compound, symmetry, case, method, remark, result, experimental value
In₂AsN, "P4̄m2, No. 115", "(001) plane strained biaxially by -3%, remaining dimensions unchanged", PET-MAD-S 1.6 (machine-learned potential), -, strain energy 24.83 meV per atom; avg. in-plane stress (+ = tension) -6.596 GPa, -
ordered ScGa₀.₅Al₀.₅O₃, "R3, No. 146", -, MACE-MPA-0 (machine-learned potential), -, second-order elastic constant C44 83.16 GPa; VRH Poisson's ratio 0.286; aggregate compressional wave velocity V_P 8.075 km s⁻¹; S-wave velocity of the polycrystalline material 4.423 km s⁻¹; Debye temperature Θ_D from the average sound velocity 670.4 K, -
Pb₄HfGe₅, "I4̄, No. 82", -, LAK, -, DOS within ~0.2 eV of E_F 0.136 states/eV per atom, -
TiGeSi, "Fdd2, No. 43", 1.5 GPa, DFT-PBE, -, DOS within ~0.2 eV of E_F 0.369 states/eV per atom, -
HfGeO₄ (hafnium germanate), "I4̄m2, No. 119", -, PET-OMat-S (machine-learned potential), -, average volume per atom 12.6 Å³/atom, HfGeO4 (I41/a): volume = 10.34 Å³/atom (diffraction)
MgPb3, Pm-3m, on the lattice of MgIn3, DFT-PBEsol, -, mean nearest-neighbour distance 3.232 Å; average distance from the Pb site to its 12 nearest neighbors 3.232 Å, -
MnCuO₂, "C2/m, No. 12", "+1.8% shear, axes [001] and [010]", DFT-PBEsol, not the ground state, DOS within ~0.2 eV of E_F 0.110 states/eV per atom; spin polarization near E_F 37.44 %; largest on-site spin moment 3.630 μB; strain energy 0.350 meV per atom; τ 0.526 GPa, "unstrained MnCuO2 (C2/m): ordered moment = 3.03 μB (for Mn, 4 K, neutron powder diffraction)"
Fe₃C (iron carbide), "Pnma, No. 62", -, MACE-MPA-0 (machine-learned potential), -, average volume per atom 9.5 Å³/atom, "volume = 9.69 Å³/atom (240 K, diffraction)"
Mg₃W₂, "Fmmm, No. 69", -, DFT-PBE, -, DOS within ~0.2 eV of E_F 0.481 states/eV per atom, -
Ge₃S₂Te₃Se, -, 2D form, DFT-HSE06, doubtful: this k-mesh is coarse for a metal, workfunction 5.00 eV, -
Sn₂Mn₂Sr, "Cmcm, No. 63", -, DFT-PBE, -, heat of formation 0.02 eV per atom, -
SnHfSe₄, -, 2D form, DFT-PBEsol, -, mean nearest-neighbour distance 2.675 Å; separation of the outermost nuclei along the surface normal 3.177 Å; lattice constant a 3.715 Å; cell parameter along the b axis 6.635 Å; average distance from the Hf site to its 6 nearest neighbors 2.671 Å, -